Simulation summary

monoclinic Al31Ge16SbS16 [#3] was studied in r2SCANh, where its formation energy equals -0.50 eV atom⁻¹. Lu2CoGa3 [P-3m1] was studied in r2SCAN+rVV10, where its density equals 9.64 g/cm^3, its decomposition energy (negative if stable) equals 17 meV/atom, its cohesive energy equals 4.48 eV atom⁻¹ and its electronic density of states at the Fermi level N(E_F) equals 0.28 per eV per atom. Within r²SCAN, a (01-15) slab of Sm-type Gd is found to have a γ_surf of 0.95 J/m². cubic Dy2Sn2O7 [#227] was studied in derived from a search for surface states (r2SCAN) (remark: 4f levels left out), where its fraction of the bulk semilocal band gap retained at the surface equals 73 %. triclinic RuNb8Mo3O32 [#1] was studied in r²SCAN, where its volume equals 14.1 Å^3/atom. Within r²SCAN, tetragonal CdZnGe2As4 [#82] is found to have a formation energy of -0.18 eV atom⁻¹. Within r2SCAN+U+rVV10, rhombohedral NiCo3O8 [#166] is found to have a modulus of elasticity in shear of 47 GPa and an E of 118 GPa. Ge was studied in HSE, where its theoretical minimum vertical gap between the valence and conduction bands equals 0.77 eV. Within r²SCAN, a (02-27) slab of beta-DyAl3 [#166] is found to have a work function of 4.06 eV. In experiments on InGaO3 (β-Ga2O3 type, C2/m), the band gap is 3.3 eV (approximate). rhombohedral InGaO3 [#148] was studied in HSE, where its theoretical bandgap energy equals 3.42 eV. As measured, Ge2SeS (alloy, Pnma) has a smallest direct gap of 1.38 eV (polarised absorption and photoreflectance) and a band gap of 1.28 eV (optical absorption). orthorhombic Ge2SeS [#26] was studied in HSE, where its theoretical minimum vertical gap between the valence and conduction bands equals 1.62 eV and its bandgap calculated with spin–orbit coupling (SOC) equals 1.59 eV. Within r²SCAN, cubic LiInCr4S8 [#216] is found to have a density of 3.68 g/cm^3, a decomposition energy (negative if stable) of -31 meV/atom and a cohesive energy of 4.07 eV atom⁻¹. monoclinic Y2Ta3Si4 [#14] was studied in r²SCAN, where its incompressibility equals 157 GPa. A (21-1) slab of monoclinic Zr5N2 [#15] was studied in GGA-PBEsol, where its work function equals 3.18 eV. As measured, ZnWO4 (P2/c) has a formation enthalpy of -1231 kJ/mol (298 K, Kubaschewski's thermochemical tables). monoclinic ZnWO4 was studied in r2SCAN+U, where its formation energy equals -2.09 eV atom⁻¹. Within r²SCAN, a (100) slab of orthorhombic Hf4Rh5Ir [#65] (slab: large) is found to have an E_ads(H) from r2SCAN of -0.898 eV. Within r2SCAN+rVV10, a (11-1) slab of monoclinic LiCuCl4 [#14] is found to have a γ_surf of 0.27 J/m². rhombohedral RbPO2NH [#148] was studied in r²SCAN, where its magnetic moment per atom equals 0.00 μ_B/atom. Experimentally, Bi2Ga4O9 (Pbam) has a band gap of 2.75 eV (powder). orthorhombic Bi2Ga4O9 [#18] was studied in HSE, where its theoretical minimum vertical gap between the valence and conduction bands equals 4.23 eV. The (001) surface of Li2Mn5Si5O16 [P1] was studied in r2SCAN+U (remark: may be polar), where its γ_surf equals 0.88 J/m². In the lab, KAg2SbS4 (I-42m) shows a volume of 25.01 Å³/atom (diffraction). Within r2SCAN+rVV10, tetragonal KAg2SbS4 [#121] is found to have a volume of 24.6 Å^3/atom. cubic NdPd3S4 [#223] was studied in r²SCAN, where its formation energy equals -1.07 eV atom⁻¹. trigonal Ba3MgTaNbO9 [#156] was studied in r²SCAN, where its modulus of elasticity in shear equals 89 GPa and its E equals 221 GPa. Within r²SCAN, orthorhombic NaPtGe [#62] is found to have a density of 8.85 g/cm^3, a decomposition energy (negative if stable) of -2 meV/atom, a cohesive energy of 4.07 eV atom⁻¹ and an electronic density of states at the Fermi level N(E_F) of 0.29 per eV per atom.